DFT results

VMo$_{7}$ (space group No. 123), Ta atom occupying a vanadium lattice site (Ta$_\text{V}$), on 1 of 4 sublattice sites by DFT-LDA (remark: doubtful: it includes the strain energy of another functional's geometry) → ΔE$_{sub}$ -0.02 eV
TiVN (space group P3m1), (11-20) surface, 8.7 Å film by PBEsol+DMFT → maximum long-time d-shell magnetic moment in the paramagnetic phase 0.969 Bohr magnetons, max. d-shell μ$_{inst}$ 2.090 Bohr magnetons, quasiparticle mass enhancement 1.673
Hf2MnB2 (space group P4/mbm), (101) surface, 8.7 Å film by DFT (PBEsol) → average distance from each atom to its closest neighbor 2.137 Å, extent of the slab's atomic coordinates along the surface normal 8.025 Å, shortest interatomic distance d$_{min}$ 1.732 Å
Cd$_{2}$Zn$_{3}$SSe$_{4}$ (space group No. 160), neutral Cd vacancy defect (VCd) (next to 4 Se), relative to the pure elements, supercell of 30 atoms by BEEF-vdW (remark: doubtful: it includes the strain energy of another functional's geometry) → ΔE$_{f}$ 2.37 eV
Ta$_{5}$Mo$_{4}$ (110) surface (space group No. 139), d$_{slab}$ = 6.8 Å by DFT-LDA → work function Φ 4.54 eV
PrNiGe$_{2}$ (space group No. 63) by optPBE-vdW (remark: doubtful) → D(E) averaged from about 0.2 eV below to about 0.2 eV above E$_{F}$ 2.633 states/eV per atom
Na5InS4 (space group P21/m), (100) surface, 13.4 Å film by DFT-LDA → EA 2.50 eV
Al$_{6}$As$_{5}$Sb (space group No. 146), neutral As vacancy defect (VAs) (site 3 of 3), 48-atom supercell by MS2 → net spin magnetic moment per cell 0.995 Bohr magnetons, largest on-site spin moment 0.047 Bohr magnetons
Sc$_{4}$AuSe$_{3}$ (010) surface (space group No. 13), d$_{slab}$ = 7.7 Å by HSE06 hybrid DFT → work function Φ 3.44 eV
Nb$_{6}$FeSn$_{2}$ (space group No. 157) by BLYP → D(E) averaged from about 0.4 eV below to about 0.4 eV above E$_{F}$ 0.827 states/eV per atom
tellurium (Te) (space group No. 221), (110) surface, d$_{slab}$ = 8.9 Å by DFT-LDA → calculated energy gap 0.00 eV [lab value: bulk Te (trigonal, P3121): band gap 0.32 eV (quoted from earlier literature)]
PtSiS (space group Pca21), (100) surface, 8.6 Å film by HSE06 hybrid DFT → VBM depth below vacuum 5.21 eV
Ag3O (space group P-31m) by BEEF-vdW → atomic volume 16.4 A^3/atom [lab value: volume 15.16 Å³/atom (diffraction)]
KAuC$_{2}$ (110) surface (space group No. 123), d$_{slab}$ = 6.0 Å by optB88-vdW → calculated minimum direct band gap 2.363 eV
ordered PtSe$_{1.5}$Te$_{0.5}$ (space group No. 11), two-dimensional crystal, N = 2 layers by r2SCAN+D3(BJ) → work function Φ 4.95 eV
Rb$_{2}$NbCl$_{6}$ (space group No. 225), Bi atom occupying a Nb lattice site (BiNb), on 1 of 4 sublattice sites by HSE06 hybrid DFT (remark: doubtful: the average over energy may be far from the value at the Fermi level itself, and can even change the other way) → D(E) averaged from about 0.4 eV below to about 0.4 eV above E$_{F}$ 0.545 states/eV per atom
TaNbO5 (space group P4/nmm) by HSE06 hybrid DFT → photon energy at which the absorption coefficient reaches 10 μm⁻¹ 5.344 eV, 589 nm reflectivity 11.86 %, index of refraction n for 589 nm light 2.051, extinction coefficient k at 589 nm 0.000, index of refraction n for 193 nm light 2.294, extinction coefficient k at 193 nm 1.043
RuCo$_{5}$Ni (space group No. 160) by DFT (PBEsol) → enthalpy of formation 0.10 eV/atom
La2Ir3Ni (space group R-3m) by vdW-DF-C09 (remark: doubtful: it includes the strain energy of another functional's geometry) → enthalpy of formation -0.65 eV/atom
In$_{2}$Sn$_{7}$ (space group No. 162) by PET-MAD-S 1.6 (machine-learned potential) → atomic volume 26.9 A^3/atom
Sc2ZrIr9 (space group P4/mmm), neutral Ir-on-Sc antisite, 24-atom cell by HSEsol → D(E) averaged from about 0.4 eV below to about 0.4 eV above E$_{F}$ 0.520 states/eV per atom
Ge$_{4}$C (space group No. 2), In atom occupying a Ge lattice site (InGe) (site 4 of 4), on 1 of 24 sublattice sites by r2SCAN+D3(BJ) → D(E) averaged from about 0.4 eV below to about 0.4 eV above E$_{F}$ 0.080 states/eV per atom
MgHg3STe3 (space group Pm) by MACE-MPA-0 (machine-learned potential) → enthalpy of formation -0.36 eV/atom
D022 titanium trialuminide, Pd atom occupying an Al lattice site (PdAl) (site 2 of 2), on 1 of 27 sublattice sites by rev-vdW-DF2 (remark: doubtful: it includes the strain energy of another functional's geometry) → ΔE$_{sub}$ -0.20 eV
MgCdSeTe (space group Cc), (010) surface, 13.2 Å film by DFT (PBEsol) → EA 3.96 eV
Sc$_{4}$GaTe$_{2}$Se (space group No. 10), neutral Te vacancy defect (VTe) (site 1 of 2), 32-atom supercell by HSE06 hybrid DFT → D(E) averaged from about 0.4 eV below to about 0.4 eV above E$_{F}$ 0.334 states/eV per atom
CsCrTe$_{2}$ (space group No. 12) by rMS-RPBEl → atomic volume 33.8 A^3/atom
SrPdF6 (space group R-3m), (11-20) surface, 14.5 Å film by r2SCAN meta-GGA → VBM depth below vacuum 8.91 eV
In$_{3}$Ga$_{2}$AlSb$_{6}$ (space group No. 3), Pb atom occupying a Ga lattice site (PbGa), on 1 of 4 sublattice sites by r2SCAN meta-GGA → length of lattice vector a 6.425 Å, unit-cell parameter b 6.427 Å, c lattice constant 10.13 Å, average distance from the dopant site to its 4 nearest neighbors 2.970 Å, per-atom volume change ΔV/V$_{0}$ 3.451 %
V$_{3}$Ni$_{2}$ (space group No. 139) by BLYP (remark: doubtful: it includes the strain energy of another functional's geometry) → enthalpy of formation -0.14 eV/atom
Cs$_{2}$MoOBr$_{5}$ (space group No. 107), S atom occupying an O lattice site (SO), on 1 of 4 sublattice sites by r2SCAN meta-GGA → net spin magnetic moment per cell 4 Bohr magnetons, largest on-site spin moment 0.787 Bohr magnetons
YZr$_{2}$N$_{3}$ (space group No. 139), P atom occupying a N lattice site (PN) (next to 1 Y and 5 Zr), on 1 of 15 sublattice sites by DFT (PBEsol) → D(E) averaged from about 0.4 eV below to about 0.4 eV above E$_{F}$ 0.265 states/eV per atom